Calculated properties

GGA-PBEsol run on orthorhombic HgF₂ in Pnma finished: mean atomic volume = 13.0 Å³/atom; vs experimental value: HgF2 (Fm-3m): volume = 14.17 Å³/atom (diffraction)
PET-OMAD-S (machine-learned potential) run on orthorhombic RbO in Immm finished: mean atomic volume = 21.7 Å³/atom
DFT-LDA run on Pt3Al in Pm-3m, +0.8% biaxial strain in the (110) plane finished: mean atomic volume = 14.4 Å³/atom
HISS run on Ga4Te3Se3 in P1, at 8 GPa finished: mean atomic volume = 24.1 Å³/atom